PBE0-1/3 predicts that anatase-type TaNO has a calculated direct band gap of 4.395 eV. Measurements on TaNO (C2/m) find a smallest direct gap of 2.59 eV (powder, optical).

TASK gives Hf1 S4 Zr1 (No. 10) (-3% uniaxial strain along [010]) a calculated direct band gap of 1.524 eV.

CAM-B3LYP predicts that YSc2AlN4 (R3m) has a calculated direct band gap of 5.814 eV.

evGW@r2SCAN gives SnO$_{2}$ (tin dioxide) (No. 82) a calculated direct band gap of 5.773 eV. In the lab, SnO2 (tetragonal, P42/mnm) shows a band gap of 3.54 eV (300 K).

r2SCAN+D3(BJ) gives Li2Ga2Se3Te (C2) (+1% biaxial strain in the (010) plane) a calculated direct band gap of 2.471 eV.

GW (G₀W₀@r2SCAN) predicts that orthorhombic perovskite SZO (No. 62) (-1% biaxial strain in the (001) plane) has a calculated direct band gap of 5.561 eV.

HSE predicts that monoclinic Y2O3 (C2/m) (+2.25% uniaxial strain along [100], other dimensions held) has a calculated direct band gap of 5.800 eV, a strain energy of 4.247 meV per atom and a σ$_{uniaxial}$ (tensile > 0) of 4.332 GPa. Experimentally, unstrained Y2O3 (Ia-3) has a band gap of 5.6 eV (approximate).

M08-HX gives InAlAsBi (P-4m2) (on the lattice of InAlAsSb) a calculated direct band gap of 2.302 eV.

HSE gives S4 Sn1 Ti1 (No. 82) a calculated direct band gap of 2.260 eV.

HSE gives AgGaPH (P3m1) a calculated direct band gap of 2.574 eV and a hole effective mass (harmonic mean over directions) of 0.296 mₑ.

GW (G₀W₀@HSE06) predicts that Cs1 Ga1 H1 P1 (No. 156) has a calculated direct band gap of 2.804 eV.

HSE gives CsMgCuSe2 (Cmme) a calculated direct band gap of 3.347 eV.